First-principles data

(0001)-oriented In<sub>2</sub>Pd<sub>4</sub>Ti<sub>3</sub> surface (P-3m1), thickness t = 8.5 Å by PBEsol+SOC (remark: doubtful: it includes the strain energy of another functional's geometry) → surface energy 1.88 J/m2
(110)-oriented BiNiIn surface (F-43m), thickness t = 4.5 Å by r²SCAN → work function 4.08 eV
AlAg<sub>2</sub>Y<sub>3</sub> (C2/m) by r²SCAN → density of states within about 0.4 eV of the Fermi level 0.699 states/eV per atom, shear modulus (Hill average) 28.50 GPa, Young's modulus (Hill average) 75.29 GPa, Poisson's ratio (Hill average) 0.321, longitudinal speed of sound in a polycrystal 4.277 km/s, transverse speed of sound in a polycrystal 2.196 km/s
Cu<sub>2</sub>RbFrTe<sub>2</sub> (Cm), point defect Ag<sub>Cu</sub> (site 1 of 2), sublattice concentration 1/12 by HSE06 → substitution energy 0.16 eV
Cu2ZnSiS4 (Pmn21), Sb substituting for Si, 1 in 4 by BEEF-vdW → net spin moment of the cell 0.998 μB, largest spin moment on one atom 0.137 μB
ordered ScSbSe<sub>1.5</sub>Te<sub>1.5</sub> (Cm) by r2SCAN+D3(BJ) → lattice constant a 19.89 Å, lattice constant b 4.063 Å, lattice constant c 7.033 Å, density 5.609 g/cm³, mean distance to the nearest neighbour 2.815 Å, β of the conventional cell 96.80 °
(100)-oriented ordered In<sub>0.6</sub>Al<sub>0.4</sub>As<sub>0.2</sub>Sb<sub>0.8</sub> surface (C2), thickness t = 14.9 Å by PET-OMAD-S+D3(BJ) (machine-learned potential) → surface energy 0.88 J/m2
Y<sub>2</sub>SSe<sub>2</sub> (Immm), neutral point defect S<sub>Se</sub>, supercell size: 35 atoms, reference: pure elements by r²SCAN → formation energy -0.36 eV
(100)-oriented GaCu<sub>7</sub>Si<sub>2</sub> surface (I4/mmm), thickness t = 5.9 Å by LDA → density of states within about 0.2 eV of the Fermi level 0.308 states/eV per atom
wadsleyite (Mg<sub>2</sub>SiO<sub>4</sub>), point defect Nb<sub>Si</sub>, sublattice concentration 1/4 by PBEsol → net spin moment of the cell 0.999 μB
scheelite-type VYO<sub>4</sub>, point defect Ge<sub>V</sub>, Ge doping level: 25% by TASK → net spin moment of the cell 1 μB, largest spin moment on one atom 0.142 μB
Sc5Co2Au (Fmmm), neutral Co vacancy (site 2 of 2), 32-atom cell by r²SCAN → density of states within about 0.4 eV of the Fermi level 1.012 states/eV per atom
(11-20)-oriented ordered Hg<sub>0.75</sub>Zn<sub>0.25</sub>Se<sub>0.5</sub>Te<sub>0.5</sub> surface (R3m), thickness t = 6.6 Å by PBEsol → electron affinity 4.25 eV
NbIr (P4/mmm), (101) surface, 6.9 Å film by rVV10 (remark: doubtful: the cells may differ in a second way, such as a distortion that only some of them made, so their differences needn't come from the stated change) → work function 4.69 eV
Ag<sub>2</sub>RuSc<sub>3</sub> (P4/mmm) by PET-OMAD-S (machine-learned potential) (remark: without LO-TO splitting) → highest zone-center phonon frequency 285 cm-1
alpha-cristobalite GeO<sub>2</sub> (P4<sub>1</sub>2<sub>1</sub>2) by optB86b-vdW (remark: doubtful: it includes the strain energy of another functional's geometry) → formation energy -1.61 eV/atom; vs measured: GeO2 (P3121): formation enthalpy -550 kJ/mol (298 K, thermochemical tables)
ZnIrMnTi (F-43m) by PBEsol+DMFT → largest lasting moment of a d shell in the paramagnet 2.824 μB, largest instantaneous moment of a d shell 3.162 μB
Pd<sub>3</sub>Mn<sub>2</sub> (I4/mmm) by r²SCAN (remark: not the ground state) → formation energy -0.43 eV/atom
(100)-oriented WNbTaSi<sub>6</sub> surface (Fmm2), thickness t = 9.2 Å by HSE06 → work function 4.04 eV
Al<sub>3</sub>Rh<sub>2</sub>Fe (P4/mmm) by LDA → density of states within about 0.2 eV of the Fermi level 0.567 states/eV per atom
Ti3Pd (Pm-3n) by EV93 → density of states within about 0.4 eV of the Fermi level 1.330 states/eV per atom
In2Al3Sb5 (Cm), Sn substituting for In, 1 in 6 by vdW-DF-cx (remark: doubtful: it includes the strain energy of another functional's geometry) → substitution energy 0.83 eV
(110)-oriented SnZnRhIr surface (F-43m), thickness t = 4.4 Å by PBEsol → work function 4.84 eV
HfSe<sub>3</sub>, 2D sheet by vdW-DF3-opt2 → electron affinity 4.94 eV
Zr<sub>3</sub>Hf<sub>4</sub>N<sub>8</sub> (C2/m), point defect W<sub>Zr</sub> (site 2 of 2), sublattice concentration 1/6 by rev-vdW-DF2 → density of states within about 0.4 eV of the Fermi level 0.241 states/eV per atom
(10-10)-oriented GaZr<sub>2</sub> surface (P6<sub>3</sub>/mmc), thickness t = 16.7 Å by PBEsol → surface energy 2.09 J/m2
Cd6ZnS7 (I-4m2), neutral S vacancy (site 3 of 4), 28-atom cell by optB88-vdW → calculated widest gap near the Fermi level 0.900 eV, calculated gap between filled and empty levels 0.900 eV
(10-11)-oriented Rh<sub>2</sub>Cr<sub>2</sub>C surface (R-3m), thickness t = 4.7 Å by r²SCAN (remark: doubtful) → work function 4.58 eV
Al<sub>2</sub>Ga<sub>6</sub>NP<sub>7</sub> (Pm), neutral point defect V<sub>Ga</sub> (site 4 of 6), 32 atoms per supercell by rMS-RPBEl (remark: doubtful: the moment doesn't fit the electron count, so bands are partly filled on this k-mesh) → net spin moment of the cell 1.667 μB, largest spin moment on one atom 0.536 μB
Ba2CaLaTe4 (P2/m) by PET-OMAD-S (machine-learned potential) → shear modulus (Hill average) 19.28 GPa, Young's modulus (Hill average) 49.51 GPa, Poisson's ratio (Hill average) 0.284, longitudinal speed of sound in a polycrystal 3.408 km/s, transverse speed of sound in a polycrystal 1.873 km/s, elastic Debye temperature 187.5 K
ordered In<sub>4</sub>GeSb<sub>2</sub>Se<sub>0.5</sub>S<sub>0.5</sub> (Amm2) by PET-OMat-S (machine-learned potential) → volume 33.3 Å³/atom
(110)-oriented CuLa<sub>3</sub>O<sub>6</sub> surface (P2/m), thickness t = 6.3 Å by r²SCAN → ionization energy 5.30 eV